| compound | symmetry | case | experiment | method | remark | result |
|---|---|---|---|---|---|---|
| ordered In₀.₇₅Al₀.₂₅As | Fmm2 | - | - | HSE06 | - | volume 26.9 A^3/atom |
| ordered Mg₀.₁₂₅Zn₀.₈₇₅O | C2 | V_O⁰ center (site 4 of 4), relative to the pure elements, supercell of 32 atoms | - | PBEsol | - | defect formation energy 4.20 eV |
| delafossite FeCuO₂ | R3̄m | Zn_Cu center, 25% Zn doping | - | mBEEF | - | electronic DOS in a window of about ±0.4 eV centered on the Fermi energy 0.376 states/eV per atom; spin polarization P close to the Fermi level -99.59 %; total spin magnetic moment of the cell 19 μ_B; largest atomic spin magnetic moment 4.084 μ_B |
| (112̄0)-oriented RuLiRbF₆ surface | P312 | 7.9 Å slab | - | PBEsol | - | ionization potential 6.03 eV |
| GaZr₄N₃ | P6₃/mmc | V_Ga⁰ center, 48-atom simulation cell | - | PBEsol | - | electronic DOS in a window of about ±0.4 eV centered on the Fermi energy 0.331 states/eV per atom |
| (001)-oriented Ba₅Sb₄ surface | Cmce | 18.0 Å slab | - | sX-LDA | - | ionization potential 2.77 eV |
| PtSn₂Se₆ | C2/m | 2D sheet, 2 monolayers | - | optPBE-vdW | - | electron affinity 4.96 eV |
| (010)-oriented Cu₂Mg₅Ca surface | Immm | 12.3 Å slab | - | r²SCAN-L | doubtful: it includes the strain energy of another functional's geometry | surface energy 0.80 J/m^2 |
| ScHfN | P3m1 | neutral Hf-on-Sc antisite, 27-atom cell, from the pure elements | - | r²SCAN+SOC | - | defect formation energy 0.09 eV |
| Cu₃PSe₄ | I4̄2m | - | Cu3PSe4 (Pmn21): band gap 1.4 eV (powder, 295 K, diffuse reflectance) | HISS | - | computed widest gap in the density of states around EF 1.860 eV; computed HOMO-LUMO energy gap ΔEHL 1.860 eV |
| (010)-oriented ordered Mg₀.₂₅Cd₀.₇₅S₀.₂₅Se₀.₇₅ surface | Cm | 4.2 Å slab | - | PBEsol+D3(BJ) | - | electron affinity 3.55 eV |
| (100)-oriented AgAuHf surface | P4/nmm | 6.9 Å slab | - | TM | doubtful: it includes the strain energy of another functional's geometry | surface energy 1.98 J/m^2 |
| (001)-oriented TiCaF₆ surface | Fm3̄m | 12.3 Å slab | - | GW (G0W0 from PBEsol) | - | computed lowest direct bandgap 10.02 eV |
| Al₄Ru₆WTi | Pmmm | - | - | BEEF-vdW | - | electronic DOS in a window of about ±0.4 eV centered on the Fermi energy 0.495 states/eV per atom |
| Cd6S5Se | P1 | As substituting for S (site 2 of 3), 1 in 15 | - | PBEsol | - | computed widest gap in the density of states around EF 0.630 eV; computed HOMO-LUMO energy gap ΔEHL 0.000 eV |
| PtSnS₄ | P3̄m1 | - | - | r²SCAN+D3(BJ) | - | length of lattice vector a 3.600 Å; c-axis length 22.07 Å |
| PtNi3 | R-3m | (10-10) surface, 6.8 Å film | - | r²SCAN | - | net magnetic moment μ 0.73 μB/atom |
| (100)-oriented Co₃Cr surface | I4/mmm | 3.5 Å slab | - | HSE06 | - | electron work function 4.11 eV |
| Sc4InS2 | P21/m | - | - | r²SCAN+SOC | - | electronic DOS in a window of about ±0.4 eV centered on the Fermi energy 0.602 states/eV per atom |
| (100)-oriented Zn₃Pd surface | I4/mmm | 9.4 Å slab | - | PBEsol | - | surface energy 1.36 J/m^2 |
| ordered MnPt₅As₀.₅P₀.₅ | I4/mmm | - | - | LDA | - | E_f -0.29 eV per atom |
| (110)-oriented Zr₅Sc₄ surface | I4/mmm | 20.2 Å slab | - | r²SCAN+D3(BJ)-ATM | - | electronic DOS in a window of about ±0.2 eV centered on the Fermi energy 1.376 states/eV per atom |
| Be2Hf | P6/mmm | (11-20) surface, 3.8 Å film | - | LDA | - | electron work function 4.34 eV |
| ordered In₀.₅Ga₀.₅Se₀.₅Te₀.₅ | P3m1 | Oᵢ⁰ center, 36-atom simulation cell | - | r²SCAN+D4 | - | computed widest gap in the density of states around EF 0.319 eV; computed HOMO-LUMO energy gap ΔEHL 0.319 eV |
| hexagonal GeSb₄Te₇ | P3̄m1 | - | a = 4.21, c = 23.65 Å (hexagonal) | r²SCAN+rVV10 | - | length of lattice vector a 4.273 Å; c-axis length 24.16 Å |
| ScIn2AlN4 | I-4 | (100) surface, 12.0 Å film | - | HSE06 | - | computed VBM–CBM gap 0.79 eV |
| Al₄Au₃Sr₂Sb | P4̄m2 | - | - | PBEsol | - | electronic DOS in a window of about ±0.4 eV centered on the Fermi energy 0.434 states/eV per atom |
| Rh3InGaS2 | R-3m | - | - | PET-OMat-S (machine-learned potential) | - | volume 17.2 A^3/atom |
| Ni3V2O8 | Cmce | F substituting for O (site 2 of 3), 1 in 16 | - | PBEsol | - | substitution energy -0.18 eV |
| PdCo₂Fe₂ | - | (101)-oriented slab, about 11 Å thick, orientation given in the ordered crystal's axes, with iridium in place of the outermost cobalt | - | PBEsol | - | average nearest-neighbor distance 2.416 Å; height difference Δz between the highest and lowest atoms 10.20 Å; minimum distance d_min from a substitution site to any atom in the rest of the slab 2.410 Å |
| Pt₂B | P6₃/mmc | Zr_Pt center, substituted fraction x = 1/16 | - | PBEsol | - | substitution energy -1.66 eV |
| (112̄0)-oriented PbHgO₃ surface | R3̄ | 5.8 Å slab | - | SCAN | - | electron affinity 6.21 eV |